Simulation summary

2H-WSe2, +0.75% biaxial strain parallel to (0001) by HSE06+D3(BJ) → calculated smallest valence-to-conduction band gap at the same k-point 1.834 eV [experiment: WSe2 (P63/mmc): smallest direct gap 1.69 eV (as the energy of the A exciton, extrapolated to 0 K, by reflectance contrast spectroscopy, on a flake 20 nm thick)]
Li2PtH6 [Fm-3m], +3.6% biaxial strain parallel to (001) by optB88-vdW → calculated smallest valence-to-conduction band gap at the same k-point 4.374 eV
LuVO4 [P2/c] by RS-DDH → calculated smallest valence-to-conduction band gap at the same k-point 3.717 eV [experiment: LuVO4 (I41/amd): band gap 3.8 eV (single crystal)]
SrPb5Te6 [C2/m], biaxially strained by +4.5% in the (010) plane, cell otherwise fixed by r2SCAN+rVV10 → calculated smallest valence-to-conduction band gap at the same k-point 1.406 eV
GaAl3AsSb3 [P3m1], +1.2% [0001] uniaxial strain by revM06 → calculated smallest valence-to-conduction band gap at the same k-point 1.652 eV, elastic strain energy 0.793 meV/atom, uniaxial stress (tension positive) 1.031 GPa
YAl2CNO [R-3m], lattice parameters set to ScAl2CNO values by HISS → calculated smallest valence-to-conduction band gap at the same k-point 2.146 eV
SrLaAgSe3 [Cmcm] by HSE06 → calculated smallest valence-to-conduction band gap at the same k-point 2.576 eV
MgBe2SeS2 [Cc], +2.4% [001] uniaxial strain by r2SCAN+D4 → calculated smallest valence-to-conduction band gap at the same k-point 3.548 eV
KTl2InBr4 [P2/m], -0.8% biaxial strain in the (100) plane by HSE06 → calculated smallest valence-to-conduction band gap at the same k-point 2.448 eV
SiSn [P63mc] by MS1 → calculated smallest valence-to-conduction band gap at the same k-point 0.773 eV
Sr2GeO4 [P21/m], at 4 GPa by r2SCANh → calculated smallest valence-to-conduction band gap at the same k-point 5.514 eV
HfZrPtS6 [P3m1] by GW (G0W0 from PBEsol) → calculated smallest valence-to-conduction band gap at the same k-point 2.066 eV
OsO4 [I-42m], pressurized to 4 GPa by r2SCAN+D3(BJ) → calculated smallest valence-to-conduction band gap at the same k-point 3.506 eV
Ca4N2ClI [P-6m2], -2% uniaxial strain along [11-20] by GW (G0W0 from r2SCAN) → calculated smallest valence-to-conduction band gap at the same k-point 3.831 eV
Ba2ScTaO6 [I4/mmm], lattice parameters set to Ba2YTaO6 values by mBJ → calculated smallest valence-to-conduction band gap at the same k-point 4.048 eV [experiment: unstrained Ba2ScTaO6 (Fm-3m): band gap 4.66 eV (powder, diffuse reflectance)]
alpha-WO3 [P4/nmm], +1.5% [001]/[110] shear strain by r2SCAN0 → calculated smallest valence-to-conduction band gap at the same k-point 2.792 eV, elastic strain energy 0.623 meV/atom, shear stress component 0.965 GPa [experiment: unstrained WO3 (P21/c): smallest direct gap 3.5 eV (direct optical gap, photoelectrochemical)]